Formula  Symmetry  Case  measured  Functional  Result
tetragonal Sc₂TiCo₂  I4/mmm  -  -  PBEsol  volume 15.8 Å³/atom
monoclinic Sr₃Ga₂As₄  C2/c  -  -  r2SCAN  bulk modulus 48 GPa
hexagonal LaPd₃Ga₂  P6/mmm  -  -  r2SCAN  density 9.04 g/cm³; energy above competing phases 9 meV/atom; cohesive energy 4.49 eV/atom; states at Fermi level 0.46 per eV per atom
cubic Os₂FeSn  Fm-3m  -  -  r2SCAN  volume 15.0 Å³/atom
orthorhombic LiCrTcO₄  Cmc2₁  -  -  r2SCAN+U  formation energy -2.12 eV/atom
monoclinic CoAlCl₅  C2/c  -  -  r2SCAN+U  largest atomic moment 2.66 μB; magnetisation 0.00 T; lead of parallel spins over the best other order -11 meV per magnetic atom
EuMg(CO3)2  Pmc21  -  -  r2SCAN  formation energy -2.21 eV/atom
monoclinic Ti₂SBr₂  C2/m  double counting: following, kelvin: 600  -  PBEsol+DMFT at 600 K  magnetic ions' share of the states at the poorer edge of the gap by DMFT, taken as 0 if there is no gap or a wide band sets it 0.0 %
rhombohedral MgV(BO₃)₂  R-3  -  -  r2SCAN+U  net magnetic moment 0.10 μB/atom
trigonal bismuth tellurobromide  P3m1  -  formation enthalpy = -127.2 kJ/mol, or -0.4394 eV/atom (298 K, from decomposition vapour pressure data)  r2SCAN+rVV10  formation energy -0.55 eV/atom
cubic K₃Ag₃Sb₂  I-43m  -  -  HSE06  calculated least direct gap 1.04 eV
Ca2CuFeN2  P42/mcm  -  -  r2SCAN  formation energy -0.67 eV/atom
tetragonal Hf₂GeO₆  P4₂/mnm  -  -  PBE  volume 11.8 Å³/atom
Na2LiAlP2  P-4m2  -  -  r2SCAN  density 2.13 g/cm³; energy above competing phases 40 meV/atom; cohesive energy 3.09 eV/atom
trigonal lithium thioantimonate  P3₁21  -  -  r2SCAN  calculated least direct gap 2.58 eV
orthorhombic SrCuF₄  Cmc2₁  -  -  HSE06  calculated band gap 4.66 eV
BaCuCoO3  C2/c  -  -  a test of r2SCAN's magnetic order (no splitting calculated)  mean altermagnetic splitting in HSE06 0.000 eV
orthorhombic Y₂FeRuO₇  Imma  -  -  r2SCAN+U  formation energy -2.62 eV/atom
orthorhombic KCuO  Cmcm  -  -  HSE06  calculated band gap 2.38 eV
NaFeF3  P-1  -  -  r2SCAN+U  density 3.51 g/cm³; energy above competing phases 16 meV/atom
orthorhombic MgCr₂B₆  Immm  -  -  r2SCAN  density 4.04 g/cm³; cohesive energy 5.33 eV/atom; states at Fermi level 0.41 per eV per atom
anti-CdCl2-type Cs2O  R-3m  -  band gap = 2.0 eV (approximate)  evGW0  calculated band gap 2.14 eV
α-Rh₂As  -  -  -  r2SCAN  density 10.11 g/cm³; energy above competing phases -116 meV/atom; cohesive energy 5.11 eV/atom; states at Fermi level 0.34 per eV per atom
Ba2Mn4As2Te3  I4/mmm  -  -  r2SCAN+rVV10  net magnetic moment 0.00 μB/atom
triclinic Li₃Co₃Te₂O₁₂  P-1  -  -  the learned potential PET-OMATPES, at its own relaxed structure and not DFT's  volume in a learned potential, at its own relaxed structure 9.61 Å³ per atom; formation energy in a learned potential, at its own relaxed structures -1.461 eV per atom; energy above rivals in a learned potential, at its own relaxed structures 30 meV per atom
orthorhombic LaYO₂I₂  Pmma  -  -  HSE06+D3  formation energy -2.99 eV/atom
triclinic MoReCl₇  P1  -  -  r2SCAN+U  net magnetic moment 0.00 μB/atom
tetragonal BaRuSbF  P4/nmm  -  -  r2SCAN  formation energy -1.92 eV/atom
monoclinic Cs₂CrS₂F₄  C2/m  -  -  r2SCAN+rVV10  density 3.66 g/cm³; energy above competing phases 125 meV/atom; cohesive energy 3.99 eV/atom
orthorhombic CaMgZrO₄  Pmc2₁  -  -  r2SCAN  density 4.46 g/cm³; energy above competing phases 80 meV/atom; cohesive energy 6.32 eV/atom
LiSbF6  R-3  -  -  r2SCAN  calculated least direct gap 6.25 eV
rhombohedral Mn₄Fe₃ZnC₂  R-3m  -  -  r2SCAN  volume 12.0 Å³/atom